Simulation summary

[r2SCAN+rVV10] KGaAl2SnP4 (P63mc): average volume per atom = 23 Å3/atom
[r2SCAN] Hf3Zr2C2 (P21/m): average volume per atom = 17 Å3/atom
[r2SCAN] rocksalt LaP: average volume per atom = 28 Å3/atom [measured: volume 27.18 Å³/atom (diffraction)]
[r2SCAN+U] CeVO3 (Pnma): average volume per atom = 12 Å3/atom [measured: volume 11.87 Å³/atom (diffraction)]
[rev-vdW-DF2] SeTl (R3̄m): average volume per atom = 32 Å3/atom [measured: SeTl (I4/mcm): volume 28.02 Å³/atom (diffraction)]
[optB86b-vdW] YSbTe4 (P4/nmm): average volume per atom = 30 Å3/atom
[HSEsol] Cl₂GaHg₂S (C2/m): average volume per atom = 32 Å3/atom
[r2SCAN] C₃O₂Zr₈ (C2/m): average volume per atom = 15 Å3/atom
[rev-vdW-DF2] AlP₂Si₇ (P3̄m1): average volume per atom = 20 Å3/atom
[r2SCAN+rVV10] CsMo₂O₆ (R3m), no spin: average volume per atom = 15 Å3/atom
[r2SCAN] MgSbZr (I4/mmm): average volume per atom = 23 Å3/atom
[r2SCAN+U] CdNpO4 (Cmmm): average volume per atom = 14 Å3/atom
[PBEsol] MgPdSn (F4̄3m): average volume per atom = 21 Å3/atom
[r2SCAN] BaHfF6 (R-3): average volume per atom = 15 Å3/atom
[r2SCAN] Li3Ag5Si4P8 (I-4c2): average volume per atom = 18 Å3/atom
[r2SCAN] V6SiAs (Pm-3): average volume per atom = 13 Å3/atom